Calculated properties

AuCuSn<sub>2</sub> (Imm2, No. 44), under uniaxial strain of -1% in the [010] direction | GGA-PBEsol | volume: 20.4 Å³ per atom
InGa<sub>2</sub>AlAs<sub>4</sub> (R3m, No. 160), under uniaxial strain of -2% in the [0001] direction | PBE+D4 | energy relative to the unstrained cell: 3.584 meV/atom | uniaxial stress, positive in tension: -2.348 GPa
wurtzite boron phosphide (P6<sub>3</sub>mc, No. 186) | SCAN | hole mass (harmonic mean over directions): 0.356 m_e
CuGaCl<sub>2</sub>Br<sub>2</sub> (Cm, No. 8) | PBEsol0 | theoretical smallest direct gap: 2.805 eV
YSc<sub>4</sub>N<sub>5</sub> (C2/m, No. 12), -1.5% biaxial strain parallel to (010) | PET-OMAD-S (machine-learned potential) | volume: 11.5 Å³ per atom
magnesium niobate (P2<sub>1</sub>/c, No. 14) | GGA-PBE (remark: doubtful: it includes the strain energy of another functional's geometry) | formation energy: -2.67 eV per atom; vs experimental value: MgNb2O6 (Pbcn): formation enthalpy = -2576 kJ/mol (powder, DSC heat of reaction of MgO with Nb2O5)
InAlPAs (Pmm2, No. 25), under uniaxial strain of -1% in the [100] direction | GGA-PBEsol | lattice constant a: 4.026 Å | lattice constant b: 4.094 Å | lattice constant c: 5.803 Å | density: 4.299 g/cm³ | mean distance to the nearest neighbour: 2.447 Å | shortest distance from As to its first shell of neighbours: 2.460 Å
ferroelectric LN (R3c, No. 161), under uniaxial strain of +2.4% in the [0001] direction | GGA-PBE | theoretical band gap: 3.51 eV; vs experimental value: unstrained LiNbO3 (R3c): band gap = 4.0 eV (approximate)
LiAgNiF<sub>4</sub> (P4<sub>1</sub>22, No. 91) | r²SCAN | magnetic moment: 0.29 μB per atom
Dy<sub>4</sub>NiCd (F-43m, No. 216) | GGA-PBE | volume: 25.4 Å³ per atom
Ba<sub>3</sub>ZrTi<sub>2</sub>O<sub>9</sub> (P4/mmm, No. 123), -3.6% biaxial strain parallel to (001) | LAK | theoretical band gap: 2.52 eV
TaW<sub>2</sub> (I4/mmm, No. 139) | GGA-PBE | volume: 16.7 Å³ per atom